Simulation summary

Ni₄YSi in Cmmm, no. 65
functional: DFT (LDA)
electronic density of states near the Fermi level (within about 0.2 eV): 0.588 states/eV per atom

NiAgIn4 in P4/mmm
functional: SevenNet-l3i5 (machine-learned potential)
remark: without LO-TO splitting
top zone-centre optical mode: 147 cm-1

Ag2ScBO4 in I-4
functional: DD-RSH-CAM
theoretical Eg^dir: 4.179 eV

MgCd₄Se₂Te₃ in Imm2, no. 44
functional: r²SCAN+rVV10
formation enthalpy: -0.69 eV/atom

WRh3 in I4/mmm, at 5 GPa
functional: WC
cell volume per atom: 13.9 Å³/atom
experiment: WRh3 (P63/mmc) at ambient pressure: volume 14.00 Å³/atom (diffraction)

ZrScSiGeAs₂ in Pmm2, no. 25
functional: DFT-r2SCAN
ρ_calc: 5.734 g/cm3
mean distance to the closest neighbouring atom: 2.685 Å
mean nearest-neighbour (NN) distance of germanium for a coordination number of 8: 2.753 Å
mean nearest-neighbour (NN) distance of silicon for a coordination number of 8: 2.753 Å

B₅PAsSb₃ in R3m, no. 160, ε_biax = +1.5% in the (10-10) plane, all other strains zero
functional: DFT-HSE06
theoretical Eg^dir: 1.644 eV
E_strained − E_unstrained: 7.016 meV/atom
average in-plane normal stress (+ tensile, − compressive): 4.607 GPa

Zn₆Se₅S in P31m, no. 157
functional: PET-OMat-S (machine-learned potential)
bulk modulus B: 57 GPa

Rh2PdAl in P4/mmm
functional: MACE-MPA-0 (machine-learned potential)
cell volume per atom: 14.4 Å³/atom

ZnMg₂O₃ in I4/mmm, no. 139, at a pressure of 16 GPa
functional: revTPSS
theoretical Eg^dir: 4.114 eV

CdRbP in P-6m2, no. 187
functional: PET-OMAD-S (machine-learned potential)
cell volume per atom: 29.5 Å³/atom

Mg4SnTe5 in I4/mmm
functional: DFT-PBEsol
cell volume per atom: 27.0 Å³/atom

Ga₂SrO₄ in Fd-3m, no. 227, with the lattice vectors of SrSc₂O₄
functional: DFT-r2SCAN
lowest ω_opt(Γ) (< 0 if imaginary): -116.1 cm-1
ε∞ (isotropic average): 4.018
orientationally averaged refractive index in the long-wavelength limit: 2.005
birefringence n∥ − n⊥ relative to the optic axis: 0.000

Au₅Ag₃ in Amm2, no. 38
functional: r²SCAN+SOC
formation enthalpy: -0.06 eV/atom

PtCuSb in F-43m, no. 216
functional: DFT-HSE06
lowest ω_opt(Γ) (< 0 if imaginary): 133.1 cm-1

Co₂TaB₄ in Immm, no. 71
functional: DFT-r2SCAN
electronic density of states near the Fermi level (within about 0.2 eV): 0.246 states/eV per atom

CdNaCsO₂ in C2/m, no. 12
functional: N12
theoretical Eg^dir: 1.387 eV

Zr₃S₃Se₂Te in P3m1, no. 156
functional: rVV10
electronic density of states near the Fermi level (within about 0.2 eV): 0.224 states/eV per atom
G_VRH: 21.29 GPa
Young's modulus E in the Hill approximation: 53.19 GPa
elastic constant C11: 104.2 GPa
elastic constant C12: 23.56 GPa
elastic constant C13: 12.62 GPa

AlBN₂ in P3m1, no. 156
functional: HSEsol
theoretical Eg^dir: 6.545 eV

RhMnCaP₂ in I-4m2, no. 119, [100] axis strained uniaxially by +1%
functional: DFT (LDA)
electronic density of states near the Fermi level (within about 0.2 eV): 0.428 states/eV per atom
E_strained − E_unstrained: 1.113 meV/atom
σ (uniaxial, tension positive): 2.470 GPa

Ni₅SiP in P4/mmm, no. 123
functional: DFT (LDA)
cell volume per atom: 10.6 Å³/atom

VHf₂C₂ in R-3m, no. 166
functional: DFT-PBEsol
elastic constant C33: 336.9 GPa
elastic constant C44: 24.45 GPa
direction-averaged ωp: 3.831 eV
Drude ħω_p (ab-plane component): 3.959 eV
free-carrier plasma energy in the c direction: 3.560 eV
ρ0λ averaged over transport directions: 12.36 10⁻¹⁶ Ω m²

LaSb₂O₄Br in P4/mmm, no. 123
functional: CAM-B3LYP
remark: without LO-TO splitting
top zone-centre optical mode: 553 cm-1

cubic SnWO₄
functional: DFT-PBEsol
remark: without LO-TO splitting
top zone-centre optical mode: 952 cm-1
experiment: highest zone-centre phonon 955.8 cm⁻¹ (Raman and infrared spectroscopy)

VAlGaInAs₄ in Pm, no. 6, +2.4% uniaxial deformation along [100], cell otherwise fixed
functional: DFT-r2SCAN
largest local spin magnetic moment μ_spin: 1.947 Bohr magnetons
E_strained − E_unstrained: 4.796 meV/atom
σ (uniaxial, tension positive): 2.598 GPa

periclase (MgO), [111] axis strained uniaxially by +2.25%
functional: rigid-ion Morse (force field)
cell volume per atom: 9.6 Å³/atom
experiment: unstrained MgO (Fm-3m): volume 9.33 Å³/atom (diffraction)

InBiOTe in Cmme, at 1.5 GPa
functional: DFT-PBEsol
cell volume per atom: 23.3 Å³/atom

AlNb₅C₂ in P-6m2, no. 187
functional: DFT-HSE06
theoretical band-gap energy: 0.00 eV

Zn₃Mg₂Se₄Te in R3m, no. 160, [1-100] axis strained uniaxially by -3.6%
functional: DFT-PBEsol
remark: without LO-TO splitting
top zone-centre optical mode: 338 cm-1

Pb3SeTe2 in Immm, +1% biaxial strain in the (001) plane
functional: DFT-HSE06
theoretical Eg^dir: 0.996 eV
E_strained − E_unstrained: 1.745 meV/atom
average in-plane normal stress (+ tensile, − compressive): 0.837 GPa

Ti2MoAu in Fm-3m
functional: EAM (force field)
G_VRH: 35.85 GPa
Young's modulus E in the Hill approximation: 99.45 GPa
elastic constant C11: 162.6 GPa
elastic constant C12: 138.6 GPa
elastic constant C44: 71.64 GPa
isotropic Poisson ratio (VRH): 0.387

Al₂GaInSrBa in Imm2, no. 44
functional: PET-OMat-S (machine-learned potential)
cell volume per atom: 29.0 Å³/atom